hcp Ho [P63/mmc] by RPBE -> bulk modulus K 40 GPa; vs experiment: bulk modulus = 40.2 GPa (CRC handbook value)
defect chalcopyrite zinc indium telluride by r2SCAN+rVV10 -> E_f -0.47 eV/atom
wurtzite cadmium sulfide by r2SCAN0 (remark: without LO-TO splitting) -> highest Γ-point phonon frequency 305 1/cm; vs experiment: CdS (F-43m): highest zone-centre phonon = 246 cm⁻¹ (film, 4.1 nm, 100 K, in situ resonant Raman)
matlockite-type bismuth oxychloride by GGA-PBEsol -> length of lattice vector a 3.881 Å, unit cell dimension c 7.369 Å; vs experiment: a = 3.883, c = 7.347 Å (tetragonal)
aluminum tungstate [Pbcn] by r²SCAN (remark: the highest polar mode's) -> frequency of the q = 0 transverse optical mode 1057 1/cm
hcp rhenium by rev-vdW-DF2 -> bulk modulus K 377 GPa; vs experiment: bulk modulus = 364.6 GPa (hcp, 298 K)
wittichenite (BiCu3S3), structure relaxed at the r²SCAN level by DD-r2SCANH with spin-orbit coupling -> calculated bandgap energy 1.16 eV; vs experiment: optical gap = 1.45 eV (approximate value)
K2AgIn3Se6 [C2/c] by BLYP -> average volume per atom 34.0 Å^3/atom; vs experiment: volume = 29.69 Å³/atom (293 K, diffraction)
C14 Laves phase NbFe2 [P63/mmc] by rVV10 -> average volume per atom 13.1 Å^3/atom
hafnium germanate [I41/a] by r2SCAN+D4 -> rigidity modulus μ of the isotropic aggregate 106 GPa, aggregate Young's modulus 277 GPa, effective isotropic Poisson ratio 0.309, C11 448 GPa, C12 185 GPa, C13 146 GPa
Ni3P [I-4] by r2SCAN+rVV10 -> net magnetic moment μ 0.00 μB/atom
EuGa2Se4 [Fddd] by r2SCANh -> average volume per atom 26.6 Å^3/atom; vs experiment: volume = 26.18 Å³/atom (diffraction)